First-principles data

1. Co2IrSi3 (space group P4/mmm): DFT-HSE06 lowest zone-centre optic mode frequency (negative when imaginary) 84.78 1/cm
2. LuTi2InC (space group P4/mmm): DFT-HSE06 DOS within ~0.2 eV of E_F 0.500 states/eV per atom, Hill-averaged shear modulus G_H 98.48 GPa, Hill Young's modulus E_H 236.8 GPa, C11 286.2 GPa, C12 88.40 GPa, C13 41.11 GPa
3. delta1-MoN: DFT-r2SCAN DOS within ~0.2 eV of E_F 0.535 states/eV per atom, average Fermi velocity 6.437 10⁵ m/s, Hill-averaged shear modulus G_H 180.8 GPa, Hill Young's modulus E_H 466.4 GPa, C11 637.5 GPa, C12 182.8 GPa [experimental value: MoN (P63mc): shear modulus 190 GPa (ultrasonic sound velocities)]
4. NaLiZrSe3 (space group #12): HLE16 hole conductivity effective mass (directional harmonic mean) 0.582 m_e
5. Pt2AuZn3 (space group #123), at 1.5 GPa: DFT-HSE06 average volume per atom 14.7 A^3/atom
6. La3Bi6SbAs2 (space group C2/m): DFT-r2SCAN average volume per atom 29.2 A^3/atom
7. Al3PNSb (space group #156): PET-OMAD-S (machine-learned potential) C44 29.98 GPa, polycrystalline Poisson's ratio ν (Hill average) 0.388, isotropic aggregate V_P 5.189 km s⁻¹, polycrystalline transverse sound velocity 2.224 km s⁻¹, elastic Debye temperature θ_D 280.4 K
8. 1T-HfS2, +2.4% shear strain between [1-100] and [11-20]: r²SCAN+D3(BJ) mean distance to the closest neighbouring atom 2.524 Å, shortest Hf–X distance (X in the first shell) 2.524 Å, distance from hafnium to the furthest atom in its first coordination sphere 2.545 Å